Computed values

## CHfNTa (P3m1), P3m1 order with 62% unlike pairs
DFT-PBEsol results
mean atomic volume: 11.5 Å^3/atom

## HfMo3WZr (R3m), +1.5% biaxial strain in the (0001) plane
PET-OMat-S (machine-learned potential) results
mean atomic volume: 18.6 Å^3/atom

## HfO6SnSr2 (C2/m)
DFT-r2SCAN results
mean atomic volume: 13.5 Å^3/atom

## ordered Mg0.75Zn0.25Te (Cmmm)
DFT-PBEsol results
mean atomic volume: 25.3 Å^3/atom

## GaPSe3 (R-3)
DFT (LDA) results
mean atomic volume: 22.4 Å^3/atom

## K2NbO6Ta (P4/mmm)
PET-MAD-S 1.6+D3(BJ) (machine-learned potential) results
mean atomic volume: 12.7 Å^3/atom

## ZrNiSi4 (Amm2), at 4 GPa
WC results
mean atomic volume: 13.9 Å^3/atom

## Fe2Pt3 (I4/mmm)
EAM (force field) results
mean atomic volume: 13.2 Å^3/atom

## AlIn3N6Sc2 (P2/m)
DFT-PBEsol results
mean atomic volume: 11.4 Å^3/atom

## cubic PbZrO3 (Pm-3m)
MACE-MPA-0 (machine-learned potential) results
mean atomic volume: 14.9 Å^3/atom
observed: PbZrO3 (Pbam): volume = 14.27 Å³/atom (100 K, diffraction)

## AuCuSn2 (P-31m)
DFT-PBEsol results
mean atomic volume: 20.5 Å^3/atom

## NbRu2Ti (P4/mmm)
MS2 results
mean atomic volume: 15.0 Å^3/atom